According to DFT (LDA), VNbO4 in Cmmm has a density of states within about 0.2 eV of the Fermi level of 0.589 states/eV per atom, a spin polarisation near the Fermi level of 75.39 % and a largest spin moment on one atom of 1.334 μB.
According to DFT-PBE, La2TiMnS6 in Fm-3m has a net moment of 0.32 μB per atom.
At the DFT-PBEsol level, BaCaZr2O6 in I-42m shows a hole mass (harmonic mean over directions) of 1.259 m_e.
At the rVV10 level, NbW3Se8 in P-6m2 (+1% biaxial strain in the (0001) plane) (remark: without LO-TO splitting) shows a top optical phonon of 296 cm⁻¹.
At the MACE-MPA-0 (machine-learned potential) level, SrGa2As2 in P2_1/c (-3% biaxial strain in the (001) plane) shows a volume of 24.1 Å³ per atom.
According to WC, Zr2Ti4NbN7 in R-3m (+1.5% biaxial strain in the (0001) plane) has a density of states within about 0.4 eV of the Fermi level of 0.412 states/eV per atom.
At the DFT-PBE level, wurtzite zinc oxide in P6_3mc shows a bulk modulus of 129 GPa. Experimentally, it has a bulk modulus of 142.6 GPa (wurtzite, x-ray diffraction under pressure).
According to DFT-PBE, a sheet of ZrTi3Te4P2 (+1.5% biaxial strain in its plane) has a work function of 5.03 eV.
At the DFT-PBE level, YNi4C in P6/mmm shows a largest spin moment on one atom of 0.000 μB.
According to DFT-PBE, ScBN2 in R-3m (remark: doubtful: so small a gap may close between the k-points) has a calculated band gap of 0.06 eV.
According to r2SCAN+rVV10, ZrSnSe4 in P-3m1 (+2.4% biaxial strain in the (0001) plane) has a calculated band gap of 0.46 eV.
According to DFT-PBEsol, Ag2PbSi in P6_3/mmc has a volume of 21.5 Å³ per atom.
According to DFT-PBE, SnGe3HfSiAs8 in Pm has a volume of 27.1 Å³ per atom.
At the GFN1-xTB (tight binding) level, WMoS2Se2 in P-6m2 (+3% biaxial strain in the (0001) plane, other dimensions held) (remark: doubtful: it relaxed to a cell whose proportions differ from the given one's by over 8%) shows a calculated band gap of 0.11 eV. Experiment gives WMoS2Se2 (alloy, P63/mmc) an optical gap of 1.74 eV (nanostructure, UV-Vis absorbance).
At the DFT-PBEsol level, Gd2Au2GaSb in P-6m2 (remark: doubtful) shows a spin polarisation near the Fermi level of 12.36 %.
According to SevenNet-l3i5 (machine-learned potential), eta-Cu2In has a volume of 15.4 Å³ per atom.
According to DFT (LDA), NbWMo2Se8 in P-6m2 (+1.5% uniaxial strain along [1-100]) has a density of states within about 0.4 eV of the Fermi level of 0.229 states/eV per atom.
At the MACE-MPA-0+D3(BJ) (machine-learned potential) level, LaSi2NbO8 in I-4m2 shows an energy of formation of -2.97 eV per atom.
At the DFT (LDA) level, Al2SiO5 in Cmcm (remark: doubtful: it includes the strain energy of another functional's geometry) shows an energy relative to the P-1 structure of 73.72 meV/atom.
At the optB88-vdW level, Pd3AlPb2Cl2 in Imm2 (remark: doubtful: the k-mesh, or the interpolation on it, may be too coarse) shows a density of states within about 0.2 eV of the Fermi level of 0.349 states/eV per atom.
At the DFT-PBE level, a two-dimensional structure of GeSSe (+3% biaxial strain in its plane) (remark: doubtful) shows an electron affinity of 6.10 eV.
According to DFT-r2SCAN, Cd7NiO8 in Cm has a net moment of 0.13 μB per atom.
According to DFT-PBEsol, LuScAl2O6 in P4/mmm has a mean electron mass of 0.68 electron masses.
At the PET-OMat-S (machine-learned potential) level, Ga5SbP4As2 in Cm shows a lowest optical phonon at the zone centre (negative if imaginary) of 38.19 cm⁻¹.